First-principles data

| Formula | Symmetry | Case | lab value | Functional | Remark | Result |
|---|---|---|---|---|---|---|
| TaRbO3 | R3m | - | - | HSE06 | - | computed direct gap Eg,dir 4.524 eV |
| CdSn3S4 | R-3m | -1.5% uniaxial strain along [0001] | - | PET-MAD-S 1.6 (machine-learned potential) | - | atomic volume 23.4 Å³ per atom |
| GeBiSbTe4 | - | sheet, +0.5% biaxial strain in its plane | - | PBEsol | doubtful | valence band maximum below the vacuum level 5.17 eV |
| h-BN | - | ε_[1-100] = +1.6%, uniaxial | BN (hexagonal (layered), P63/mmc): smallest direct gap 6.42 eV (film, 300 K, photocurrent excitation spectroscopy) | LDA | - | computed direct gap Eg,dir 3.360 eV |